DFT results

[HSE06@PBE] BiNbBr8 (space group C2/m), +1.5% biaxial strain in the (001) plane, other dimensions held: calculated band gap = 1.42 eV
[PBEsol] wurtzite InSb (space group P63mc): mean distance to the nearest neighbour = 2.821 Å, lattice constant a = 4.598 Å, lattice constant c = 7.568 Å, mean distance from the In site to its 4 nearest neighbours = 2.823 Å; vs measured: InSb (P63mc): a = 4.571, c = 7.522 Å (nanostructure, X-ray diffraction)
[PBE] Cs2PdCl4 (space group P4/mmm): formation energy = -1.46 eV/atom
[Tersoff (force field)] open-framework Si (Si24): shear modulus (Hill average) = 36.32 GPa, Young's modulus (Hill average) = 95.13 GPa, energy relative to the lonsdaleite structure = 197.0 meV/atom, Poisson's ratio (Hill average) = 0.310, Vickers hardness (empirical estimate) = 5.484 GPa, longitudinal speed of sound in a polycrystal = 7.880 km/s; vs measured: Si (Fd-3m): shear modulus 67 GPa (polycrystal, 298 K), Young's modulus 160 GPa (298 K), Poisson's ratio 0.23 (substrate, approximate), longitudinal speed of sound 9 km/s (293 K); Si (diamond, Fd-3m): Knoop hardness 1150 kgf/mm² (300 K)
[PBEsol] InBiSb4Se6Te3, 2D sheet (remark: doubtful): ionization energy = 5.38 eV
[LDA] Ti3Pt2CuAl6 (space group Imm2), +3% (010) biaxial strain: lattice constant a = 3.957 Å, lattice constant b = 3.794 Å, lattice constant c = 23.97 Å, density = 7.007 g/cm³, mean distance to the nearest neighbour = 2.669 Å, shortest distance from Pt to its first shell of neighbours = 2.602 Å
[PBE] Ba2YTi3O8 (space group P4/mmm), shear strain of +4.5% between the [001] and [100] directions: density of states within about 0.4 eV of the Fermi level = 0.321 states/eV per atom, energy relative to the unstrained cell = 6.288 meV/atom, shear stress = 3.417 GPa
[GW (G₀W₀@PBE)] InAlO3 (space group P63/mmc), +2% (10-10) biaxial strain: calculated band gap = 3.59 eV
[WC] MnFePtNi5 (space group P4/mmm): density of states within about 0.2 eV of the Fermi level = 0.715 states/eV per atom, spin polarisation near the Fermi level = -33.15 %, largest spin moment on one atom = 3.234 μB
[PBE] SbNbSe4, 2D sheet: lattice constant a = 3.728 Å, lattice constant b = 6.829 Å, mean distance to the nearest neighbour = 2.637 Å, height between the outermost atoms = 3.138 Å, shortest distance from Nb to its first shell of neighbours = 2.586 Å, longest distance from Nb to its first shell of neighbours = 2.640 Å
[PET-OMat-S (machine-learned potential)] NaYO2 (space group R-3m): volume = 14.1 Å³/atom; vs measured: NaYO2 (C2/c): volume 13.62 Å³/atom (diffraction)
[PET-OMat-S (machine-learned potential)] Ir2NiSi6 (space group I4/mmm): volume = 14.8 Å³/atom